How well do first-principles methods describe Ba5Eu8Zn4O21 (I4/m)?

Volume
- calculated, r2SCAN meta-GGA: 14.83 Å³/atom
- expt.: 14.84 Å³/atom (diffraction)